crystal & symmetry & case & theory & remark & result & experimental value \\
\hline
KCuO2 & Cmcm & holes & r2SCAN + SOC & The undoped crystal's own electrons and holes change the coefficient by 10 μV/K or more up to 10¹⁸ per cm³ at 900 K, and the second set's often at heavier doping and lower temperature too. Those values hang on the gap, and on giving electrons and holes the same relaxation time. r2SCAN usually makes a gap too narrow. HSE06 gives these bands a gap of 2.97 eV & absolute Seebeck coefficient S(T = 300 K) at doping level N = 1e+18 cm⁻³ 744 μV K⁻¹; absolute Seebeck coefficient S(T = 300 K) at doping level N = 1e+19 cm⁻³ 545 μV K⁻¹; absolute Seebeck coefficient S(T = 300 K) at doping level N = 1e+20 cm⁻³ 348 μV K⁻¹; absolute Seebeck coefficient S(T = 300 K) at doping level N = 1e+21 cm⁻³ 159 μV K⁻¹ & - \\
rock-salt manganese mononitride & Fm$\bar{3}$m & - & r2SCAN & - & average linear thermal expansion coefficient at 100 K 3.1 ppm/K; average linear thermal expansion coefficient at 200 K 7.6 ppm/K; average linear thermal expansion coefficient at room temperature 9.7 ppm/K; average linear thermal expansion coefficient at 400 K 10.7 ppm/K; average linear thermal expansion coefficient at 500 K 11.2 ppm/K; average linear thermal expansion coefficient at 700 K 11.7 ppm/K & - \\
CuGa2AsS2 & I-4m2 & - & r2SCAN & - & mean Cu on-site force constant 59 N/m; mean Ga on-site force constant 164 N/m; mean As on-site force constant 206 N/m; mean S on-site force constant 146 N/m & - \\
Al$_3$NaCs$_2$F$_{12}$ & R$\bar{3}$m & - & r2SCAN & - & total (electronic + ionic) dielectric constant 7.0 & - \\
NaYPO$_4$F & C2/m & CB electrons & r2SCAN + SOC & - & absolute Seebeck coefficient S(T = 300 K) at doping level N = 1e+18 cm⁻³ -409 μV K⁻¹; absolute Seebeck coefficient S(T = 300 K) at doping level N = 1e+19 cm⁻³ -218 μV K⁻¹; absolute Seebeck coefficient S(T = 300 K) at doping level N = 1e+20 cm⁻³ -74 μV K⁻¹ & - \\
CoTeO3 & Pnma & - & HSE06 & - & high-frequency relative permittivity 4.84; index of refraction 2.20; linear birefringence 0.154; electronic zero-frequency reflectivity R(0) 0.140; electronic polarisability 8.14 Å³ per formula unit & - \\
YBaSe$_2$F & P4/mmm & CB electrons & HSE06 + SOC & - & absolute Seebeck coefficient S(T = 300 K) at doping level N = 1e+18 cm⁻³ -390 μV K⁻¹; absolute Seebeck coefficient S(T = 300 K) at doping level N = 1e+19 cm⁻³ -201 μV K⁻¹; absolute Seebeck coefficient S(T = 300 K) at doping level N = 1e+20 cm⁻³ -63 μV K⁻¹ & - \\
SmKTe$_2$ & R$\bar{3}$m & holes in the valence band & HSE06 & - & absolute Seebeck coefficient S(T = 900 K) at doping level N = 1e+18 cm⁻³ 645 μV K⁻¹; absolute Seebeck coefficient S(T = 900 K) at doping level N = 1e+19 cm⁻³ 447 μV K⁻¹; absolute Seebeck coefficient S(T = 900 K) at doping level N = 1e+20 cm⁻³ 254 μV K⁻¹; absolute Seebeck coefficient S(T = 900 K) at doping level N = 1e+21 cm⁻³ 96 μV K⁻¹ & - \\
Mn$_2$CuGeS$_4$ & I$\bar{4}$2m & - & r2SCAN & - & copper phonon band centre 107 cm⁻¹; manganese phonon band centre 159 cm⁻¹; germanium phonon band centre 159 cm⁻¹; sulfur phonon band centre 226 cm⁻¹ & - \\
YKHP$_3$O$_{10}$ & P$\bar{1}$ & holes in the valence band & HSE06 + SOC & The holes are so heavy that they may hop rather than move in bands, which the calculation assumes & absolute Seebeck coefficient S(T = 600 K) at doping level N = 1e+18 cm⁻³ 737 μV K⁻¹; absolute Seebeck coefficient S(T = 600 K) at doping level N = 1e+19 cm⁻³ 539 μV K⁻¹; absolute Seebeck coefficient S(T = 600 K) at doping level N = 1e+20 cm⁻³ 340 μV K⁻¹; absolute Seebeck coefficient S(T = 600 K) at doping level N = 1e+21 cm⁻³ 139 μV K⁻¹ & - \\
D022 titanium trialuminide & I4/mmm & - & r2SCAN & - & phonon cut-off frequency ν$_{max}$ 392 cm⁻¹; phonon band centre 265 cm⁻¹; Debye temp. (from avg. phonon frequency) 508 K; largest gap in the vibrational density of states (VDOS) 0 cm⁻¹; phonon zero-point energy E$_{ZP}$ 49.2 meV per atom; isochoric specific heat capacity (298 K) 0.673 J/g·K & Debye temperature = 681 K (single crystal, 295 K, from elastic constants, ultrasonic velocities) \\
Mg2Al2Se3S2 & P-3m1 & - & r2SCAN+rVV10 & - & shortest Al–S bond length 2.16 Å; shortest Al–Se bond length 2.45 Å; shortest Mg–S bond length 2.56 Å; shortest Mg–Se bond length 2.72 Å & - \\
Remeika phase Co$_4$Y$_3$Ge$_{13}$ & - & - & r2SCAN & has imaginary modes & largest imaginary phonon frequency -86 cm⁻¹; phonon cut-off frequency ν$_{max}$ 283 cm⁻¹ & - \\
AlYBa$_2$S$_5$ & Cmc2$_1$ & - & r2SCAN+rVV10 and r2SCAN & signs depend on the cell's orientation & piezoelectric strain coefficient d$_{15}$ 1.1 pC/N; piezoelectric strain coefficient d$_{24}$ 3.2 pC/N; piezoelectric strain coefficient d$_{31}$ -1.2 pC/N; piezoelectric strain coefficient d$_{32}$ 7.7 pC/N; piezoelectric strain coefficient d$_{33}$ -4.7 pC/N & - \\
MgPdF6 & P-31c & at 600 K & r2SCAN & - & a-axis lattice thermal conductivity of a single 100 nm grain 2.7 W/m·K; intragranular κ$_{lat}$ along the b axis (grain size 100 nm) 2.7 W/m·K; lattice thermal conductivity along the c axis within a single 100 nm grain 4.0 W/m·K & - \\
orthorhombic BaCaMgSb2 & Cmc2_1 & conduction electrons & r2SCAN + SOC & The undoped crystal's own electrons and holes change the coefficient by 10 μV/K or more up to 10¹⁸ per cm³ at 600 K and up to 10¹⁹ at 900 K, and the second set's often at heavier doping and lower temperature too. Those values hang on the gap, and on giving electrons and holes the same relaxation time. r2SCAN usually makes a gap too narrow. HSE06 gives these bands a gap of 0.64 eV & maximum power factor per unit relaxation time (PF/τ) at room temperature 3.6 ×10¹⁰ W/(m K² s); maximum power factor per unit relaxation time (PF/τ) at 600 K 10 ×10¹⁰ W/(m K² s); maximum power factor per unit relaxation time (PF/τ) at 900 K 21 ×10¹⁰ W/(m K² s) & - \\